Simulation summary

rVV10 predicts that C4O2Te4 (space group P21/c) has an atomic volume of 22.5 Å³ per atom.

GAM predicts that monoclinic CoNi3Au2Sn8 (space group Pm) has a calculated bandgap of 0.00 eV.

PET-OMAD-S (machine-learned potential) gives orthorhombic Mg5Cd (space group Amm2) a Hill-averaged shear modulus GH of 18.92 GPa, an isotropic Young's modulus in the Voigt–Reuss–Hill (VRH) scheme of 48.80 GPa, a νH of 0.290, a polycrystalline longitudinal sound velocity of 4.629 km/s, an aggregate shear-wave velocity VS of 2.517 km/s and a θD from elastic constants of 299.8 K.

HSE12s gives trigonal MgMoF6 (space group P-31c) (+1.6% biaxial strain in the (0001) plane, other dimensions held) a calculated bandgap of 2.78 eV.

DFT (PBEsol) gives tetragonal MoRuCo2 (space group I4/mmm) (on the lattice of TaRuCo2) a net spin moment of 0.05 μ_B/atom.

PET-OMat-S (machine-learned potential) predicts that Sc3Ag3VS8 (space group R-3m) has a lowest optical phonon frequency at Γ (imaginary shown as negative) of -30.28 1/cm.

DFT (r2SCAN) predicts that hexagonal Ti3Fe (space group P6_3/mmc) (remark: doubtful: it includes the strain energy of another functional's geometry) has a formation energy from the elements of 0.17 eV atom⁻¹.

DFT (LDA) predicts that TiPt3Al5 (space group Imm2) (+3% uniaxial strain along [100]) has an electronic DOS in a window of about ±0.2 eV centered on the Fermi energy of 0.578 states/eV per atom.

hybrid DFT (HSE06) predicts that BaSr2Mg3O6 (space group C2) (+1.5% shear strain between [100] and [010]) has a calculated minimum direct energy gap of 4.803 eV, a directionally averaged hole effective mass (harmonic mean) of 2.764 m₀, a strain energy per atom of 0.473 meV/atom and a tangential stress of 0.639 GPa.

DFT (LDA) predicts that Ir2CdGa (space group Fm-3m) has a formation energy from the elements of -0.03 eV atom⁻¹.

EAM (force field) gives L10 AuCu (space group P4/mmm) (-0.8% uniaxial strain along [110]) (remark: doubtful: it relaxed to a cell whose proportions differ from the given one's by over 8%) a strain energy per atom of 0.232 meV/atom and a uniaxial normal stress (compression negative) of -0.658 GPa.

HSE06+D3(BJ) predicts that triclinic C4H8N10O8 (space group P-1) (remark: doubtful: the cell isn't fully relaxed) has a calculated bandgap of 3.87 eV.

DFT (PBEsol) predicts that monoclinic Cs2MgI4 (space group P2_1/m) has a Hill-averaged shear modulus GH of 3.11 GPa, an isotropic Young's modulus in the Voigt–Reuss–Hill (VRH) scheme of 8.17 GPa, a νH of 0.313, a polycrystalline longitudinal sound velocity of 1.689 km/s and an aggregate shear-wave velocity VS of 0.882 km/s.

DFT (PBEsol) gives TiNb4C4 (space group I4/m) an atomic volume of 12.0 Å³ per atom.

DFT (r2SCAN) predicts that monoclinic LiFeBr2I2 (space group C2) (+1.5% biaxial strain in the (001) plane, other dimensions held) (remark: doubtful) has a directionally averaged hole effective mass (harmonic mean) of 2.164 m₀.

DFT (r2SCAN) predicts that tetragonal AgCuSeO4 (space group I-4) has an electronic DOS in a window of about ±0.2 eV centered on the Fermi energy of 0.335 states/eV per atom.

rVV10 predicts that triclinic C40H60N2O6 (space group P-1) (at 2 GPa) has a lattice parameter a of 4.696 angstrom, a unit-cell edge length b of 10.28 angstrom, a density of 1.426 g/cm^3, a mean NN distance of 1.127 angstrom, a shortest N–neighbor distance in the first coordination shell of 1.362 angstrom and a distance from nitrogen to the furthest atom in its first coordination sphere of 1.474 angstrom. Experimentally, C40H60N2O6 (P-1) has a = 5.097, b = 10.746, c = 16.604 Å (single crystal, 120 K, single-crystal X-ray diffraction, on the paper's own axes).

hybrid DFT (HSE06) gives tetragonal W3MoO12 (space group I4mm) a calculated bandgap of 1.46 eV.

DFT (PBEsol) gives rhombohedral BiIn2FeO6 (space group R3) (remark: not the ground state; doubtful) a me* of 2.15 m₀.

MACE-MPA-0 (machine-learned potential) predicts that tetragonal Cu2AlIn5P4S4 (space group I-42m) has a lowest optical phonon frequency at Γ (imaginary shown as negative) of 59.17 1/cm.

hybrid DFT (HSE06) predicts that tetragonal In2Al4P3Sb3 (space group P-4m2) (on the lattice of Ga2Al4P3Sb3) has a calculated minimum direct energy gap of 1.095 eV.

PET-MAD-S 1.6 (machine-learned potential) predicts that orthorhombic Ba2SrCu3In9 (space group Fmm2) has an atomic volume of 25.8 Å³ per atom.

DFT (PBEsol) gives trigonal ScTi3Bi2P2 (space group P3m1) a formation energy from the elements of -0.90 eV atom⁻¹.

r²SCAN-L gives orthorhombic Rh3Au (space group Cmmm) an atomic volume of 15.0 Å³ per atom.

hybrid DFT (HSE06) predicts that monoclinic MgBePbGeAs4 (space group C2) has a calculated minimum direct energy gap of 0.674 eV.

DFT (r2SCAN) predicts that tetragonal Sr2SnO4 (space group P4_2/ncm) (+3.6% biaxial strain in the (001) plane, other dimensions held) (remark: doubtful) has a directionally averaged hole effective mass (harmonic mean) of 8.541 m₀.

TASK gives CsReCl6 (space group R-3m) (at 2 GPa) a net spin moment of 0.25 μ_B/atom.

DFT (PBEsol) gives tetragonal NdPd2Sn2 (space group I4/mmm) (-1% uniaxial strain along [100]) a largest atomic spin magnetic moment of 3.180 μB, a strain energy per atom of -0.194 meV/atom and a uniaxial normal stress (compression negative) of -0.569 GPa.

DFT (LDA) predicts that Mo3CAs (space group Cmcm) (+0.5% biaxial strain in the (001) plane) has an electronic DOS in a window of about ±0.2 eV centered on the Fermi energy of 0.751 states/eV per atom.

DFT (r2SCAN) gives Sn4PbSe5 (space group I4/m) (+2.4% uniaxial strain along [100]) an atomic volume of 28.2 Å³ per atom.

hybrid DFT (HSE06) predicts that trigonal PbZn7O8 (space group P3m1) (+1.5% biaxial strain in the (0001) plane) has a calculated minimum direct energy gap of 3.257 eV.

r²SCAN+D3(BJ)-ATM gives triclinic C10H8Cl2AgI2N2 (space group P-1) (-1.2% biaxial strain in the (001) plane) a calculated bandgap of 0.00 eV.